Calculated properties

At the HSE06@PBE level, ilmenite-type LiTaO₃(0001) (film thickness 19.3 Å) shows an E_vac − E_VBM of 7.9 eV.
According to HSE06, alpha-MgH₂(100) (film thickness 6.7 Å) has an E_vac − E_VBM of 6.7 eV.
At the PBEsol level, the (110) surface of strontiofluorite (SrF₂) (film thickness 4.1 Å) shows an E_vac − E_VBM of 7.1 eV. In experiments on SrF2 (Fm-3m), the ionisation energy is 10.96 eV (printed as work function, Fermi energy plus half the gap).
According to LDA, the (11-20) surface of ZrSiC2 [R3m] (6.6 Å film) has an E_vac − E_VBM of 3.9 eV.
At the LDA level, SnSi₅(010) [Imm2, orthorhombic] (film thickness: 5.9 Å, termination: H) shows an E_vac − E_VBM of 4.4 eV.
At the PBE level, rutile SnO₂(100) [P4₂/mnm, tetragonal] (film thickness 7.2 Å) shows an E_vac − E_VBM of 8.0 eV. As measured, SnO2 (rutile, P42/mnm) has an ionisation energy of 8.5 eV.
At the PBEsol level, the (0001) surface of SnGe [R-3m] (14.4 Å film, hydrogen-capped) (remark: doubtful: the k-points may have missed a band edge, or a crossing of bands) shows an E_vac − E_VBM of 4.6 eV.
According to PBEsol, Cd₃SSeTe(100) [Imm2, orthorhombic] (film thickness 6.6 Å) has an E_vac − E_VBM of 5.4 eV.
According to HSE06@PBE, a (100) film of NaHS (about 11 Å thick (on the ordered crystal's own axes), with K for the outermost Na) has an E_vac − E_VBM of 4.8 eV.
According to r²SCAN+rVV10, a nanosheet of Mo₂SeTe₃ [P2₁/m, monoclinic] (layer count 2) has an E_vac − E_VBM of 4.7 eV.
At the PBEsol+D3(BJ) level, a nanosheet of CdCl₂ [R3̄m, rhombohedral] (1L) shows an E_vac − E_VBM of 7.9 eV.
According to PBE0@PBE, GaAlN₂(010) [Pmc2₁, orthorhombic] (film thickness 5.4 Å) has an E_vac − E_VBM of 7.1 eV.
At the r2SCAN level, CuSi₂N₃(110) [Cmc2₁, orthorhombic] (film thickness 4.7 Å) shows an E_vac − E_VBM of 5.5 eV.
At the HSE06@PBE level, the (10-10) surface of CsInI2 [P-3m1] (4.5 Å film) shows an E_vac − E_VBM of 5.5 eV.
At the MS2 level, wurtzite AlAs(112̄0) (film thickness 8.1 Å) shows an E_vac − E_VBM of 5.8 eV. In the lab, AlAs (F-43m) shows an ionisation energy of 6 eV.
According to PBE+D3(BJ), InAl₂P₃(100) [Cmc2₁, orthorhombic] (film thickness 6.0 Å) has an E_vac − E_VBM of 5.8 eV.
At the HSE06@PBE level, a nanosheet of AlCl₃ (biaxial strain ε_∥ = +1%) shows an E_vac − E_VBM of 8.9 eV.
At the PBEsol level, the (111) surface of Mg2Pb [Fm-3m] (4.0 Å film) shows an E_vac − E_VBM of 3.6 eV.
At the PBE level, 3C-AlN(110) (film thickness 4.7 Å) shows an E_vac − E_VBM of 5.2 eV. Measurements on AlN (P63mc) find an ionisation energy of 9.5 eV (air-exposed epitaxial film, unchanged after sputter and anneal, synchrotron ARUPS).
At the rev-vdW-DF2 level, a nanosheet of CrOCl [Pmmn, orthorhombic] (1L) shows an E_vac − E_VBM of 5.8 eV.
At the LDA level, a nanosheet of Sb₂Ge₃O₉ [P6₃/m, hexagonal] (1L) shows an E_vac − E_VBM of 6.5 eV.
According to PBEsol, rock salt CsCl(001) (film thickness 13.8 Å) has an E_vac − E_VBM of 5.8 eV. Measurements on CsCl (Pm-3m) find an ionisation energy of 7.71 eV (photoelectric threshold).
According to PBEsol, RbCl(110) [Pm3̄m, cubic] (film thickness 16.5 Å) has an E_vac − E_VBM of 5.5 eV.
According to PBE, GeSiN₂O(010) [Cm, monoclinic] (film thickness 6.0 Å) has an E_vac − E_VBM of 6.5 eV.